Formula  Space group  Case  Functional  Remark  Result  experiment
Ta2SrLi2S7  No. 139  -  GGA-PBE  -  lattice parameter a 4.879 Å; unit-cell edge length c 21.05 Å; density ρ 4.560 g/cm3; nearest-neighbor distance averaged over all atoms 2.494 Å  -
Al4NPAs2  R3m  -  PET-MAD-S 1.6 (machine-learned potential)  -  formation energy per atom -0.58 eV per atom  -
SnMg2GeO6  No. 146  -1% strain applied along the [11-20] axis  GGA-PBE  -  theoretical band-gap energy 3.06 eV  -
Hf3ZrS8  -  isolated sheet, in the ZrPb3S8 lattice  HSE  -  theoretical band-gap energy 2.47 eV  -
NbSrO3  No. 221  in the SrTiO3 lattice  DFT-LDA  doubtful; without LO-TO splitting  highest-frequency Γ mode without LO–TO splitting 810 cm^-1  -
MoSeTe  -  isolated sheet  DFT-LDA  without LO-TO splitting  highest-frequency Γ mode without LO–TO splitting 331 cm^-1  -
GaK2BO4  No. 216  -  r²SCAN  without LO-TO splitting  highest-frequency Γ mode without LO–TO splitting 1042 cm^-1  -
SnPbI4  -  isolated sheet  SCAN  -  valence band maximum below the vacuum level 6.33 eV  -
HfZrS4  P2/m  -1% biaxial strain in the (100) plane  PBE+D3(BJ)  -  atomic volume 21.4 Å3/atom  -
Rb2CaH2Cl2  P4/mmm  on the lattice of K2CaH2Cl2  WC  -  electron band mass 0.86 m0  -
PtVSe4  No. 12  (100) biaxial strain, ε = -1.6%  RPBE  -  magnetization M 0.20 μB per atom  -
SnGeS2Se2  -  isolated sheet, -1% uniaxial strain along the shortest lattice vector  MS2  -  electron affinity 5.45 eV  -
Ru2SrBaO6  No. 38  ε = +1% along [001], all other strain components zero  vdW-DF-cx  -  D(E) averaged from about 0.2 eV below to about 0.2 eV above EF 0.676 states/eV per atom; strain energy 0.900 meV atom⁻¹; uniaxial stress (tension positive) 2.148 GPa  -
HgZnCd4Mg2Te8  No. 44  (001) biaxial strain, ε = -1%  GGA-PBE  -  strain energy 0.866 meV atom⁻¹; average of the two in-plane principal stresses (tension taken as positive) -0.400 GPa  -
GaAl2N3  No. 139  -  GGA-PBE  doubtful: it includes the strain energy of another functional's geometry  formation energy per atom -0.76 eV per atom  -
2H-GaAs  -  -2.25% strain applied along the [11-20] axis  r²SCAN  -  direction-averaged hole mass mh (harmonic mean) 0.143 m0; strain energy 4.720 meV atom⁻¹; uniaxial stress (tension positive) -2.954 GPa  unstrained GaAs (F-43m): hole mass 0.5 m_e (298 K)
TiNb2TaC4  P2/m  +1.2% uniaxial strain along [010]  PET-MAD-S 1.6 (machine-learned potential)  without LO-TO splitting  highest-frequency Γ mode without LO–TO splitting 656 cm^-1  -
Li3FeN2  Ibam  +1% uniaxial strain along [010], other dimensions held  GGA-PBEsol  -  D(E) averaged from about 0.4 eV below to about 0.4 eV above EF 0.369 states/eV per atom; spin polarisation near the Fermi level -33.02 %; largest atomic spin magnetic moment 0.647 μB; strain energy 0.445 meV atom⁻¹; uniaxial stress (tension positive) 2.395 GPa  -
PtCo  No. 194  -  GGA-PBE  -  D(E) averaged from about 0.2 eV below to about 0.2 eV above EF 1.000 states/eV per atom; Fermi velocity averaged over the Fermi surface 3.678 10⁵ m/s; spin polarisation near the Fermi level -64.31 %; largest atomic spin magnetic moment 1.929 μB  PtCo (P4/mmm): ordered moment 1.7 μB (for Co, on a powder)
Al2GaScN4  No. 99  -1% strain applied along the [100] axis  GGA-PBE  -  unit-cell edge length c 8.466 Å; density ρ 4.851 g/cm3; nearest-neighbor distance averaged over all atoms 2.027 Å; minimum first-shell coordination distance d_min of Ga 2.056 Å; longest Ga–neighbour distance in the first coordination sphere 2.320 Å; avg. transverse strain εT 0.192 %  -
ZrSeTe  No. 187  -  WC  doubtful  D(E) averaged from about 0.2 eV below to about 0.2 eV above EF 0.426 states/eV per atom  -
AlPrGe  No. 109  -  r²SCAN  -  formation energy per atom -0.84 eV per atom  -
K2SnBr6  P21/c  -1.5% biaxial strain in the (001) plane, other dimensions held  GGA-PBEsol  -  electron band mass 0.53 m0  -
HfWS2Se2  No. 6  in the WMoS2Se2 lattice  r2SCAN+rVV10  -  D(E) averaged from about 0.4 eV below to about 0.4 eV above EF 0.458 states/eV per atom  -
anatase-type SnO2  No. 141  -  revPBE  -  atomic volume 14.3 Å3/atom  SnO2 (P42/mnm): volume 11.91 Å³/atom (diffraction)
Ba2HfPbO6  P4/mmm  -  GGA-PBE  without LO-TO splitting  highest-frequency Γ mode without LO–TO splitting 666 cm^-1  -
SnMgS2  No. 129  at 6 gigapascals  rVV10  doubtful: the gap is so narrow that the bands may be inverted  electron band mass 0.33 m0  -
SnGeTe2  No. 166  (0001) in-plane biaxial strain of +3.6%, no out-of-plane cell relaxation  MACE-MPA-0 (machine-learned potential)  -  lowest zone-center optical phonon frequency (negative if imaginary) -78.38 cm^-1  -
Si2CGe  No. 8  (010) biaxial strain, ε = -1%  GGA-PBEsol  -  longest Ge–neighbour distance in the first coordination sphere 2.375 Å; out-of-plane strain ε⊥ for the (010) orientation 1.014 %  -
Zr3HfO8  No. 115  (001) in-plane biaxial strain of +1.6%, no out-of-plane cell relaxation  r²SCAN  doubtful  direction-averaged hole mass mh (harmonic mean) 1.450 m0  -
Pt4GeSi3  No. 6  -  GGA-PBEsol  -  atomic volume 15.3 Å3/atom  -
NiCoSi4  No. 12  -  GGA-PBE  -  D(E) averaged from about 0.4 eV below to about 0.4 eV above EF 0.183 states/eV per atom  -